First-principles data

With LDA, we obtain for Al2GaAs3 (I-4m2) (+3% biaxial strain in the (110) plane) a hole effective mass (harmonic mean over directions) of 0.149 m₀, an energy difference ΔE with respect to the unstrained lattice of 13.37 meV/atom and a ⟨σ∥⟩ (tension positive) of 3.104 GPa.

Calculations on Rb2MnSe2 (Ibam) (+1.2% biaxial strain in the (100) plane) with PBE yield a lattice parameter a of 7.293 Å, a lattice parameter b of 14.06 Å, a c of 6.778 Å, a mass per unit volume of 3.668 g/cm3, an average distance from each atom to its closest neighbor of 2.974 Å and a shortest Mn–neighbor distance in the first coordination shell of 2.581 Å. Experiment gives Rb2MnSe2 (Ibam) a = 7.352, b = 13.711, c = 6.574 Å (diffraction, on the paper's own axes).

Calculations on sulvanite-type copper niobium sulfide with PET-OMat-S (machine-learned potential) yield a ΔEf of -0.61 eV/atom.

With r²SCAN, we obtain for PbGe4Se3Te2 (R3m) a lattice parameter a of 4.108 Å, a c of 54.48 Å, a mass per unit volume of 6.194 g/cm3, an average distance from each atom to its closest neighbor of 2.768 Å, a shortest Ge–neighbor distance in the first coordination shell of 2.682 Å and a distance from Ge to its farthest first-shell neighbor of 3.238 Å.

Calculations on As4 Mo3 Nb1 (Pm) (+1% biaxial strain in the (001) plane) with optB86b-vdW yield a calculated band-gap energy of 0.00 eV.

Calculations on Pd5CaSe (P4/mmm) with PBEsol yield a V/N of 16.6 A^3/atom.

With r²SCAN, we obtain for Ge1 O4 Ti1 (P312) (+1% biaxial strain in the (0001) plane, other dimensions held) (remark: doubtful) a hole effective mass (harmonic mean over directions) of 2.523 m₀.

With r²SCAN, we obtain for C1 Hf1 N1 Ti1 (P4/mmm) a bulk modulus B0 of 262 GPa.

Calculations on W2SSeTe2 (P3m1) (+1.5% biaxial strain in the (0001) plane) with LDA (remark: doubtful: the gap is so narrow that the bands may be inverted) yield an electron band mass of 0.57 m₀.

Calculations on I4 Pb1 Zn1 (P3m1) (on the lattice of PbCdI4) with PBE+D3(BJ) yield a calculated band-gap energy of 1.51 eV.

Calculations on Mo1 S8 W3 (P-6m2) (+0.75% biaxial strain in the (0001) plane) with GFN1-xTB (tight binding) yield an electron band mass of 0.85 m₀.

With PBE+D4, we obtain for copper indium ditelluride (CuInTe2) (C2/m) (+1% biaxial strain in the (100) plane, other dimensions held) a DOS within ~0.2 eV of EF of 0.650 states/eV per atom, an average Fermi velocity of 5.919 10⁵ m/s, an energy difference ΔE with respect to the unstrained lattice of 2.155 meV/atom and a ⟨σ∥⟩ (tension positive) of 1.306 GPa.

Calculations on AuCu3-type LuGa3 (+1.5% uniaxial strain along [111]) with WC yield a calculated band-gap energy of 0.00 eV. Experimentally, unstrained LuGa3 (Pm-3m) has a band gap of 0 eV (a metal, no gap).

Calculations on Na6Cl5Br (Cmmm) with PBE0@PBE yield a calculated direct band gap of 6.810 eV.

With optB86b-vdW, we obtain for Al8 S1 Se7 (P3m1) a calculated direct band gap of 2.118 eV.

Calculations on hafnium(IV) oxide (HfO2) (P4_2/nmc) with PBE yield a mass per unit volume of 10.38 g/cm3, an average distance from each atom to its closest neighbor of 2.064 Å, a lattice parameter a of 3.589 Å, a c of 5.229 Å and a Hf-site bond length averaged over the 4 nearest neighbours of 2.064 Å. As measured, HfO2 (phase not stated) has a density of 10.108 g/cm³ (X-ray diffraction).

With PBEsol, we obtain for Pb1 Sb1 (P-6m2) a V/N of 28.1 A^3/atom.

Calculations on a two-dimensional structure of Al2 S1 Se1 (-0.75% biaxial strain in its plane) with HSE06 (remark: doubtful) yield a valence band maximum below the vacuum level of 6.69 eV.

With HSE06@PBE, we obtain for CdSiO3 (C2/m) a calculated direct band gap of 3.497 eV. Measurements on CdSiO3 (P21/c) find a band gap of 5.1 eV (powder, 10 K, synchrotron UV-VUV luminescence excitation edge).

With PBEsol, we obtain for Ba2 Nd1 O6 Sb1 (R-3) (-3.6% uniaxial strain along [0001]) (remark: doubtful: the cell may not be fully relaxed) a lattice parameter a of 6.123 Å, a mass per unit volume of 6.898 g/cm3, an average distance from each atom to its closest neighbor of 2.189 Å, a shortest Ba–neighbor distance in the first coordination shell of 2.795 Å, a distance from Ba to its farthest first-shell neighbor of 3.337 Å and a mean transverse normal strain of 1.136 %.

Calculations on C5 Ta8 (R-3m) (+1.5% uniaxial strain along [0001]) with PBE yield a mean transverse normal strain of -0.420 %.

With GW (G0W0 from PBE), we obtain for Cd1 Te2 Zn1 (P-4m2) a calculated band-gap energy of 1.91 eV.

Calculations on Cl1 Cs1 O3 (Pmn2_1) (+4.5% biaxial strain in the (100) plane) with LDA (remark: doubtful) yield a hole effective mass (harmonic mean over directions) of 2.721 m₀.

With PBEsol, we obtain for Ba1 Ni2 O8 P2 (R-3) (+1% biaxial strain in the (10-10) plane) a c of 23.47 Å, a mass per unit volume of 4.775 g/cm3, an average distance from each atom to its closest neighbor of 1.724 Å, a shortest O–neighbor distance in the first coordination shell of 1.527 Å, a distance from O to its farthest first-shell neighbor of 1.568 Å and a strain perpendicular to the (10-10) plane of -0.603 %. When unstrained Ba1 Ni2 O8 P2 (R-3) is measured, a = 4.81, c = 23.22 Å (4.2 K).